LDA+U run on SrCa2CuF8 (space group P-1), Cu(i)^{0}, supercell of 36 atoms finished: theoretical largest eigenvalue gap in the neighborhood of the Fermi level = 2.357 eV, theoretical E_LUMO − E_HOMO = 0.039 eV
r2SCAN+SOC run on LaCuS2 (space group P21/c) finished: theoretical largest eigenvalue gap in the neighborhood of the Fermi level = 1.532 eV, theoretical E_LUMO − E_HOMO = 1.532 eV
LDA run on Mo4S7Te (space group Cm), neutral Te-on-S antisite (site 5 of 7), 24-atom cell finished: theoretical largest eigenvalue gap in the neighborhood of the Fermi level = 0.664 eV, theoretical E_LUMO − E_HOMO = 0.664 eV
HSE06 run on BPSe4 (space group I-4), H(i)^{0}, supercell of 30 atoms (remark: doubtful) finished: theoretical largest eigenvalue gap in the neighborhood of the Fermi level = 0.929 eV
r2SCAN+SOC run on magnesium molybdate (space group Cmcm), S(O) (3-fold site), sublattice concentration 1/24 finished: theoretical largest eigenvalue gap in the neighborhood of the Fermi level = 3.362 eV, theoretical E_LUMO − E_HOMO = 3.362 eV; vs experiment: MgMoO4 (C2/m): optical gap = 4.97 eV (the energy at which the edge's Urbach tails converge, from 100 to 500 K, by optical absorption, on a single crystal)
HISS run on gamma-indium monoselenide (space group R3m), Cr(Se) (site 2 of 2), sublattice concentration 1/14 finished: theoretical largest eigenvalue gap in the neighborhood of the Fermi level = 0.660 eV, theoretical E_LUMO − E_HOMO = 0.000 eV, total magnetic moment per cell = 4 μ_B, largest atomic spin magnetic moment = 4.300 μ_B; vs experiment: undoped InSe (R3m): band gap = 1.26 eV (300 K, Photoluminescence)
HSE06 run on breyite (CaSiO3) (space group P-1) finished: theoretical largest eigenvalue gap in the neighborhood of the Fermi level = 6.554 eV, theoretical E_LUMO − E_HOMO = 6.554 eV
PBEsol0 run on Ba5Nb4O15 (space group P-3m1), Ru(Nb) (6-fold site), sublattice concentration 1/4 (remark: doubtful) finished: theoretical largest eigenvalue gap in the neighborhood of the Fermi level = 3.055 eV; vs experiment: undoped Ba5Nb4O15 (layered perovskite, P-3m1): band gap = 3.85 eV
DD-RSH-CAM run on Ca2TiO4 (space group Fddd), neutral Ti-on-Ca antisite, 28-atom cell finished: theoretical largest eigenvalue gap in the neighborhood of the Fermi level = 3.525 eV, theoretical E_LUMO − E_HOMO = 3.371 eV, total magnetic moment per cell = 2 μ_B, largest atomic spin magnetic moment = 1.522 μ_B
HSE06 run on SrGeN2 (space group P2_1/c), V(Ge)^{0}, supercell of 32 atoms finished: theoretical largest eigenvalue gap in the neighborhood of the Fermi level = 1.393 eV, theoretical E_LUMO − E_HOMO = 1.393 eV, total magnetic moment per cell = 4 μ_B, largest atomic spin magnetic moment = 0.764 μ_B
PBEsol run on LiAgAl2Se4 (space group I-42m), Ag(Al)^{0}, supercell of 40 atoms finished: theoretical largest eigenvalue gap in the neighborhood of the Fermi level = 1.491 eV, theoretical E_LUMO − E_HOMO = 0.000 eV
r2SCAN run on La2PbTiO6 (space group R3), F substituting for O (site 1 of 2), 1 in 24 finished: theoretical largest eigenvalue gap in the neighborhood of the Fermi level = 1.802 eV, theoretical E_LUMO − E_HOMO = 0.944 eV
DD-r2SCANH run on lithium zinc germanate (space group Pmn2_1), Ge(Zn)^{0}, supercell of 32 atoms finished: theoretical largest eigenvalue gap in the neighborhood of the Fermi level = 4.484 eV, theoretical E_LUMO − E_HOMO = 4.484 eV
GW (G₀W₀@HSE06) run on ilmenite-type calcium tin oxide, Se(Sn), sublattice concentration 1/6 finished: theoretical largest eigenvalue gap in the neighborhood of the Fermi level = 4.363 eV, theoretical E_LUMO − E_HOMO = 4.363 eV; vs experiment: undoped CaSnO3 (R-3): band gap = 4.4 eV (powder, optical absorption)
HSE06 run on Cs2AgNbSe4 (space group Fddd) finished: theoretical largest eigenvalue gap in the neighborhood of the Fermi level = 2.711 eV, theoretical E_LUMO − E_HOMO = 2.711 eV
HSE06 run on Zn2WO4 (space group C2/c), P(O) (3-fold site), sublattice concentration 1/16 finished: theoretical largest eigenvalue gap in the neighborhood of the Fermi level = 0.389 eV, theoretical E_LUMO − E_HOMO = 0.000 eV
r2SCAN run on AgAuS2 (space group P2_1/c), V(S)^{0} (site 1 of 2), supercell of 32 atoms finished: theoretical largest eigenvalue gap in the neighborhood of the Fermi level = 0.373 eV, theoretical E_LUMO − E_HOMO = 0.373 eV
HSE06 run on YSc6InN8 (space group R3m), In(Sc)^{0} (site 3 of 6), supercell of 48 atoms finished: theoretical largest eigenvalue gap in the neighborhood of the Fermi level = 1.466 eV, theoretical E_LUMO − E_HOMO = 1.466 eV
DD-r2SCANH run on high-pressure clinoenstatite (magnesium metasilicate) (space group C2/c) finished: theoretical largest eigenvalue gap in the neighborhood of the Fermi level = 8.931 eV, theoretical E_LUMO − E_HOMO = 8.931 eV; vs experiment: MgSiO3 (enstatite, Pbca): band gap = 8.8 eV (300 K, normal-incidence specular reflectance)
PBEsol run on Sc3InAl2N6 (space group Pm) finished: theoretical largest eigenvalue gap in the neighborhood of the Fermi level = 1.237 eV, theoretical E_LUMO − E_HOMO = 1.237 eV
DD-r2SCANH run on LiNbTe2 (space group P6_3/mmc), Nb(Te)^{0}, supercell of 32 atoms finished: theoretical largest eigenvalue gap in the neighborhood of the Fermi level = 0.568 eV, theoretical E_LUMO − E_HOMO = 0.568 eV, total magnetic moment per cell = 1 μ_B, largest atomic spin magnetic moment = 0.582 μ_B
HSE06 run on ordered Zr0.5Ti0.5O2 (space group I4_1md), V(O)^{0} (next to 2 Ti and 1 Zr), supercell of 36 atoms finished: theoretical largest eigenvalue gap in the neighborhood of the Fermi level = 3.160 eV, theoretical E_LUMO − E_HOMO = 0.254 eV, total magnetic moment per cell = 2 μ_B, largest atomic spin magnetic moment = 0.617 μ_B; vs experiment: undoped Zr0.5Ti0.5O2 (alloy, Pbcn): band gap = 3.65 eV (diffuse reflectance at room temperature)
vdW-DF2 run on chalcopyrite AGS, Te(Ga), sublattice concentration 1/8 finished: theoretical largest eigenvalue gap in the neighborhood of the Fermi level = 0.523 eV, theoretical E_LUMO − E_HOMO = 0.000 eV; vs experiment: undoped AgGaS2 (I-42d): band gap = 2.7 eV (300 K, thermal gap)
HSE06 run on Y2CdSe4 (space group I4_1/amd), S(Se), sublattice concentration 1/16 finished: theoretical largest eigenvalue gap in the neighborhood of the Fermi level = 1.510 eV, theoretical E_LUMO − E_HOMO = 1.510 eV